monoclinic BaSrCaB2O6 (Cm) / GGA-PBEsol / static εr: 13.1
tetragonal Ca3PbS4 (P4/mmm), at 4 gigapascals / r²SCAN (remark: without LO-TO splitting) / highest-frequency Γ mode without LO–TO splitting: 297 cm⁻¹
IrCuAl3 (I4mm) / optB88-vdW / calculated band gap Eg: 0.00 eV
monoclinic Lu4N2O3 (C2/m) / GGA-PBEsol / formation energy per atom: -2.62 eV per atom
trigonal InGaP2 (P3m1), at 0.5 gigapascals / GGA-PBEsol (remark: without LO-TO splitting) / highest-frequency Γ mode without LO–TO splitting: 356 cm⁻¹ [observed: InGaP2 (alloy, F-43m) at ambient pressure: highest zone-centre phonon 372 cm⁻¹ (infrared transmission)]
monoclinic KNaCu2TeSe (C2/m) / r²SCAN / effective mass of electrons: 0.13 m_0
zincblende beryllium telluride / PET-OMat-S (machine-learned potential) (remark: without LO-TO splitting) / highest-frequency Γ mode without LO–TO splitting: 458 cm⁻¹ [observed: BeTe (F-43m): highest zone-centre phonon 461 cm⁻¹ (film, Raman scattering)]
trigonal yttrium monoaluminate (YAlO3) (P3m1) / GGA-PBEsol / atomic volume: 11.9 Å3/atom [observed: YAlO3 (P63/mmc): volume 12.34 Å³/atom (diffraction)]
orthorhombic V2Ru2CoPt3 (Fmmm) / GGA-PBEsol / vt (polycrystal): 3.469 km s⁻¹ / θD from the mean sound velocity: 483.4 K
hexagonal Sc4C2SbAs (P-6m2) / HSE / calculated band gap Eg: 0.00 eV
rhombohedral Ta2AlC (R3m) / HSE (remark: without LO-TO splitting) / highest-frequency Γ mode without LO–TO splitting: 690 cm⁻¹
monoclinic Zn3Cd2S2Te3 (Cm) / r²SCAN / atomic volume: 27.1 Å3/atom
cubic aluminum orthoniobate (AlNbO4) (F-43m) / PET-OMat-S (machine-learned potential) / polycrystalline longitudinal elastic wave velocity vl: 7.562 km s⁻¹ / vt (polycrystal): 3.171 km s⁻¹ / θD from the mean sound velocity: 368.3 K
orthorhombic Pt2B (Pnnm) / PET-OMAD-S (machine-learned potential) (remark: without LO-TO splitting) / highest-frequency Γ mode without LO–TO splitting: 597 cm⁻¹
orthorhombic LiGaSi2O6 (C222), with the lattice vectors of LiAlSi2O6 / SCAN / calculated band gap Eg: 5.14 eV
Bi8Te3S9 (Pm) / PET-OMAD-S+D3(BJ) (machine-learned potential) (remark: doubtful: the cell and its end members may not have kept one structure) / ΔE_mix vs. Pnma Bi2S3 and Pnma Bi2Te3: 25.44 meV atom⁻¹
Ba5Sb2OS (P4/mmm) / GGA-PBEsol / lowest zone-center optical phonon frequency (negative if imaginary): -100.5 cm⁻¹
tetragonal Cs2MgI2Br2 (I4/mmm) / PET-OMAD-S (machine-learned potential) / formation energy per atom: -1.67 eV per atom
rhombohedral LiFeHf2O6 (R3) / Hartree-Fock / magnetic moment: 0.50 μ_B/atom
rhombohedral gallium mononitride (GaN) (R3m) / vdW-DF-cx / atomic volume: 11.7 Å3/atom [observed: GaN (P63mc): volume 11.52 Å³/atom (diffraction)]
tetragonal ZrAuGa2 (P4/mmm) / r²SCAN / formation energy per atom: -0.56 eV per atom
rhombohedral S (R-3), at 1 GPa / r2SCAN+D3(BJ) (remark: without LO-TO splitting) / highest-frequency Γ mode without LO–TO splitting: 472 cm⁻¹ [observed: S (R-3) at ambient pressure: highest zone-centre phonon 471 cm⁻¹ (183 K, Raman)]
tetragonal CaPt3Si (I4mm) / r²SCAN / N(E) within ~0.2 eV of EF: 0.232 states/eV per atom / directionally averaged bare plasma frequency: 3.228 eV / basal-plane Drude plasma energy ħω_p: 3.176 eV / Drude plasma energy ħω_p along the c axis: 3.328 eV / product of resistivity and electron mean free path, averaged over directions: 30.95 10⁻¹⁶ Ω m² / basal-plane resistivity scaling figure of merit (ρ0λ): 29.81 10⁻¹⁶ Ω m²
tetragonal CaZnAsN (P4/nmm) / r²SCAN / mass density: 4.693 g/cc / average distance from each atom to its closest neighbor: 2.105 angstrom / lattice parameter a: 3.914 angstrom / lattice constant c: 8.981 angstrom / ⟨dNN⟩ (Zn site, 8-fold coordination): 2.630 angstrom